First-principles data

crystal & space group & system & experiment & method & remark & result \\
\hline
monoclinic C$_{5}$FeO$_{5}$ & C2/c, No. 15 & at 3 GPa & - & r2SCAN+D3(BJ) & doubtful & hole effective mass (harmonic mean over directions) 5.321 m₀ \\
monoclinic Cr$_{2}$Ge$_{4}$SeTe$_{5}$ & C2/m, No. 12 & - & - & GGA-PBEsol & - & atomic volume 23.5 A^3/atom \\
cubic NbS (niobium(II) sulfide) & Fm$\bar{3}$m, No. 225 & - & - & LDA (VWN) & doubtful: it includes the strain energy of another functional's geometry & E − E(NiAs-type) 481.4 meV per atom \\
C2H5NO2 & P31 & at 4 GPa & C2H5NO2 (P31) at ambient pressure: optical gap = 4.86 eV (UV-vis transmission) & revM06 & - & calculated direct band gap 9.059 eV \\
CoPtPd2Si5 & P3m1 & +1.5% uniaxial strain along [0001] & - & r2SCAN+SOC & - & atomic volume 15.3 A^3/atom \\
tetragonal ZrVMoN$_{3}$ & I4mm, No. 107 & - & - & r²SCAN & doubtful: a missing or small moment may come from starting with too little spin, or none & ρ$_{calc}$ 7.290 g cm⁻³; nearest-neighbor distance averaged over all atoms 2.071 Å; a 3.061 Å; lattice parameter c 13.62 Å; ⟨d$_{NN}$⟩ (V site, 6-fold coordination) 2.252 Å \\
hexagonal LaNiSb & P6$_{3}$/mmc, No. 194 & +1.2% biaxial strain in the (10-10) plane & - & PET-OMat-S (machine-learned potential) & - & energy relative to the unstrained structure 2.432 meV per atom; average in-plane stress (σ$_{xx}$ + σ$_{yy}$)/2 (tensile > 0) 1.273 GPa \\
rhombohedral Mg$_{2}$RhAl$_{3}$ & R$\bar{3}$m, No. 166 & - & - & PET-MAD-S 1.6 (machine-learned potential) & - & Hill-averaged shear modulus G$_{H}$ 62.92 GPa; modulus of elasticity (Hill average) 152.1 GPa; elastic stiffness constant C$_{11}$ 160.0 GPa; elastic stiffness constant C$_{12}$ 46.52 GPa; elastic stiffness constant C$_{13}$ 40.88 GPa; elastic stiffness constant C$_{33}$ 211.9 GPa \\
cubic Tl$_{2}$SnCl$_{6}$ (thallium hexachlorostannate) & Fm$\bar{3}$m, No. 225 & - & - & WC & - & m$_{e}$* 0.42 m₀ \\
cubic BeHg$_{3}$S$_{4}$ & P$\bar{4}$3m, No. 215 & - & - & GGA-PBEsol & - & bulk modulus B 68 GPa \\
tetragonal LiAlTiSe$_{4}$ & I$\bar{4}$, No. 82 & - & - & SevenNet-l3i5+D3(BJ) (machine-learned potential) & - & atomic volume 24.5 A^3/atom \\
hexagonal La$_{3}$CoInS$_{7}$ & P6$_{3}$, No. 173 & spins ferromagnetic & - & GGA-PBEsol & - & maximum local spin moment 0.791 μ_B \\
tetragonal CO$_{2}$ (carbon dioxide) & P4$_{2}$/mnm, No. 136 & - & CO2 (solid, Pa-3): Young's modulus = 13.12 GPa (80 K) & optB88-vdW & - & Hill-averaged shear modulus G$_{H}$ 4.52 GPa; modulus of elasticity (Hill average) 11.89 GPa; elastic stiffness constant C$_{11}$ 11.37 GPa; elastic stiffness constant C$_{12}$ 9.74 GPa; elastic stiffness constant C$_{13}$ 9.67 GPa \\
rhombohedral Sr$_{3}$As$_{2}$O$_{8}$ & R$\bar{3}$m, No. 166 & on the lattice of Sr3Nb2O8 & - & GGA-PBEsol & - & m$_{e}$* 0.39 m₀ \\
tetragonal Ca$_{2}$MgHgAs$_{4}$ & I$\bar{4}$m2, No. 119 & - & - & HSE & - & density of states N(E) averaged over approximately E$_{F}$ ± 0.2 eV 0.066 states/eV per atom \\
K6Fe2O5 & Cm & +1.6% uniaxial strain along [001], other dimensions held & - & HSE & - & nearest-neighbor distance averaged over all atoms 2.242 Å; d$_{min}$(O–first shell) 1.852 Å; longest O–X distance (X = first-shell neighbor) 1.893 Å \\
orthorhombic Cu$_{2}$ZnSiS$_{2}$Se$_{2}$ & Fmm2, No. 42 & at 12 GPa & - & revM06 & - & calculated direct band gap 4.183 eV \\
orthorhombic C$_{4}$H$_{12}$CdI$_{2}$N$_{4}$Se$_{4}$ & Fdd2, No. 43 & - & - & rVV10 & - & atomic volume 16.2 A^3/atom \\
Al7AsSb6 & I-4m2 & - & - & GGA-PBEsol & - & m$_{e}$* 0.19 m₀ \\
orthorhombic Cu$_{2}$ZnSnS$_{4}$ (copper zinc tin sulfide) & Pmn2$_{1}$, No. 31 & at 4 GPa & Cu2ZnSnS4 (I-4) at ambient pressure: volume = 20.02 Å³/atom (293 K, diffraction) & HSE & - & atomic volume 19.2 A^3/atom \\
Ruddlesden-Popper Ba2SnO4 & I4/mmm & +1% uniaxial strain along [110] & - & r2SCANh & - & calculated direct band gap 4.636 eV; median of the energy distribution of optical transitions 10.04 eV \\
CoPdSi2 & Pmc21 & - & - & GGA-PBEsol & - & atomic volume 12.9 A^3/atom \\
Bi2Se3 & P31c & +2% biaxial strain in the (10-10) plane & unstrained Bi2Se3 (R-3m): volume = 28.38 Å³/atom (diffraction) & GGA-PBEsol & - & atomic volume 29.3 A^3/atom \\
monoclinic SrPtAl$_{2}$ & P2$_{1}$/m, No. 11 & - & - & OFR2 & doubtful: it includes the strain energy of another functional's geometry & formation energy per atom -0.84 eV per atom \\
SiSn & F-43m & -0.75% biaxial strain in the (111) plane & - & GFN1-xTB (tight binding) & - & atomic volume 27.2 A^3/atom \\
monoclinic CuNbO$_{3}$ & C2/m, No. 12 & +0.5% uniaxial strain along [001] & - & PET-MAD-S 1.6 (machine-learned potential) & - & energy relative to the unstrained structure 0.083 meV per atom; uniaxial normal stress (compression negative) 0.373 GPa \\
cubic Cs$_{2}$NaInF$_{6}$ & Fm$\bar{3}$m, No. 225 & - & - & GGA-PBEsol & - & bulk modulus B 38 GPa \\
tetragonal YNbO$_{4}$ (yttrium orthoniobate) & I4$_{1}$/amd, No. 141 & - & - & GGA-PBEsol & - & bulk modulus B 135 GPa \\
orthorhombic Ga$_{2}$AlN$_{3}$ & C222, No. 21 & - & - & GGA-PBEsol & - & transverse sound velocity v$_{t}$ of the polycrystalline aggregate 4.596 km s⁻¹; Θ$_{D}$ (elastic) 682.7 K \\
orthorhombic ZrCrSb & Pnma, No. 62 & - & - & HSE & - & atomic volume 20.1 A^3/atom \\
CdTeMoO6 & P-421m & - & band gap = 3.59 eV (tetragonal) & LDA & - & calculated direct band gap 3.190 eV \\
tetragonal SrMnBi$_{2}$ & I$\bar{4}$m2, No. 119 & at 1.5 GPa & SrMnBi2 (I4/mmm): ordered moment = 3.75 μB (for Mn, at 10 K, by neutron diffraction, on a single crystal) & GGA-PBEsol & - & maximum local spin moment 3.688 μ_B \\